DFT results

Li2MoO4 [P21/c]
functional: PBEsol
heat of formation: -2.2 eV per atom
experiment: Li2MoO4 (R-3): formation enthalpy -1520 kJ/mol (298.15 K, National Bureau of Standards evaluation of thermochemical measurements)

La2MgSn2 [P4/mbm, #127]
functional: r2SCAN
heat of formation: -0.8 eV per atom

alpha-cadmium uranate
functional: r2SCAN+rVV10
heat of formation: -2.7 eV per atom

CaRu2GeN [Cmcm, #63]
functional: r2SCAN
heat of formation: -0.5 eV per atom

TiNb7B8S8 [R3m, #160]
functional: r2SCAN
heat of formation: -1.1 eV per atom

MgScAlO4 [P2/m]
functional: r2SCAN
heat of formation: -3.4 eV per atom

La2Os2Br [P-6m2]
functional: r2SCAN
heat of formation: -0.8 eV per atom

CaLaPdGa [Amm2, #38]
functional: r2SCAN
heat of formation: -0.7 eV per atom